DFT results

## rhombohedral graphite (C), 2D slab, 2 layers
rev-vdW-DF2 results
remark: doubtful
work function: 4.44 eV
observed: C (graphene, P63/mmc): work function 4.6 eV (monolayer)

## AlGa2PAs2(0 1 0) surface (Cm, No. 8), 5.9 Å film
SCAN results
IP: 5.49 eV